TiRu4Ge3 (I4/mmm) by r2SCAN -> volume 13.7 Å³/atom
In3GaAs4 (I4/mmm) by r2SCAN -> volume 22.1 Å³/atom
ordered Mg1.5Zn0.5PbS2Se (P1, triclinic), under biaxial strain of -1.5% in the (001) plane by PET-OMat-S (machine-learned potential) -> volume 26.8 Å³/atom
TaWHf2C4 (C2/m) by PBEsol -> volume 11.3 Å³/atom
Mg1 Pb1 Se2 (R-3m, rhombohedral), P-1 ordering, 50% unlike pairs by PBEsol -> volume 24.3 Å³/atom
Co1 Fe4 Rh1 (F-43m, cubic) by MS-B86bl -> volume 12.0 Å³/atom
trüstedtite (trinickel tetraselenide), under biaxial strain of +1% in the (001) plane by PET-OMat-S (machine-learned potential) -> volume 17.9 Å³/atom; vs experiment: unstrained Ni3Se4 (C2/m): volume 16.79 Å³/atom (diffraction)
Pt4Ru5 (I4/mmm) by PBEsol -> volume 14.1 Å³/atom
C3H8ClNO4 (P21/c, monoclinic), at p = 3 GPa by r²SCAN+D3(BJ)-ATM -> volume 8.0 Å³/atom; vs experiment: C3H8ClNO4 (P21/c) at ambient pressure: volume 9.71 Å³/atom (293 K, diffraction)
Ag6 Pt1 (I4/mmm, tetragonal) by PBEsol -> volume 16.3 Å³/atom
K1 O1 Tl1 (C2/m, monoclinic) by PET-OMat-S (machine-learned potential) -> volume 24.9 Å³/atom; vs experiment: volume 23.41 Å³/atom (diffraction)
Zn2HfSnO6 (R3) by PBEsol -> volume 11.4 Å³/atom